DFT results

When ZnO [F-43m] (-2.4% uniaxial strain along [001]) is calculated with DFT (LDA), the wavenumber of the lowest-lying optical phonon at the Brillouin zone centre (negative if imaginary) is 396.5 cm⁻¹.

When AlB2P3 [P3m1] is calculated with DFT (PBEsol), the volume is 14.2 Å³/atom.

When HIrSSe [R3m] is calculated with PBE0, the volume is 18.6 Å³/atom.

We ran r²SCAN+D3(BJ) on PtSnHf2Se8 [P2/m] and found that its average distance between Hf and its 6 nearest neighbours is 2.674 Å.

When WAlScO6 [P-31c] is calculated with BEEF-vdW, the incompressibility is 166 GPa.

When Li2O [Fm-3m] (+4.5% [001] uniaxial strain, lateral dimensions fixed) is calculated with hybrid DFT (HSE06), the computed direct gap E_g,dir is 6.786 eV, the strain energy is 10.63 meV per atom and the uniaxial stress σ (positive in tension) is 9.360 GPa.

We ran GW (G0W0@LDA) on MgCa2Te3 [P-3m1] and found that its computed direct gap E_g,dir is 3.281 eV.

We ran DFT (PBEsol) on ZnSiN2 [I-42d] and found that its CBM effective mass is 0.35 m_0.

When GaNaSiO4 [I-4] is calculated with hybrid DFT (HSE06) (remark: doubtful: it includes the strain energy of another functional's geometry), the E_f is -2.43 eV per atom.

We ran r²SCAN+SOC on Ru4WTi3 [Pmmm] and found that its mean density of states in a window of roughly ±0.2 eV centred on E_F is 0.793 states/eV per atom.

We ran DFT (r2SCAN) on Ga2SeTe2 [Cc] (under biaxial strain of -0.5% in the (010) plane) and found that its volume is 30.1 Å³/atom.

We ran hybrid DFT (HSE06) on CuLu2O4 [Cmce] and found that its volume is 11.8 Å³/atom.

We ran SevenNet-0+D3(BJ) (machine-learned potential) on Ag2RbCsTe2 [P-3m1] and found that its volume is 34.8 Å³/atom.

We ran PET-OMat-S (machine-learned potential) on Ir5Si [Cmmm] (using the Co5Si cell parameters) and found that its wavenumber of the lowest-lying optical phonon at the Brillouin zone centre (negative if imaginary) is 180.7 cm⁻¹.

When AlSr2O3H [I4mm] is calculated with r²SCAN+rVV10, the volume is 12.8 Å³/atom.

When CuBC4N4 [P-43m] (-4.5% [001] uniaxial strain, lateral dimensions fixed) is calculated with evGW0+BSE, the E_B of the lowest-lying direct exciton is 1.530 eV, the lowest optically allowed excitonic transition energy is 4.365 eV and the refractive index at 589 nm including excitonic effects is 1.846.

When SnCsH [Ama2] is calculated with r²SCAN+SOC, the volume is 34.4 Å³/atom.

We ran HSE12s on Ti2Pt2SnSi [P-4m2] and found that its computed direct gap E_g,dir is 1.318 eV.

We ran MACE-MPA-0 (machine-learned potential) on NaBa2O3 [Immm] and found that its wavenumber of the lowest-lying optical phonon at the Brillouin zone centre (negative if imaginary) is 63.44 cm⁻¹.

Experimentally, PtSb2 (Pa-3) has a volume of 22.28 Å³/atom (diffraction). We ran optB88-vdW on PtSb2 [Fm-3m] and found that its volume is 24.6 Å³/atom.

When Ga4In2NP4As [P1] (under biaxial strain of -0.5% in the (100) plane) is calculated with hybrid DFT (HSE06), the computed E_g is 1.09 eV.

We ran hybrid DFT (HSE06) on AlCuNiPd [I-4m2] and found that its mean density of states in a window of roughly ±0.2 eV centred on E_F is 0.201 states/eV per atom and its average Fermi velocity is 11.33 10⁵ m/s.

When Al2GaNiAu2Ti3 [Amm2] is calculated with hybrid DFT (HSE06), the mean density of states in a window of roughly ±0.2 eV centred on E_F is 0.424 states/eV per atom.

We ran HSE06+D3 on NBrCl [P-1] (+2.4% biaxial strain in the (100) plane) and found that its computed direct gap E_g,dir is 3.246 eV.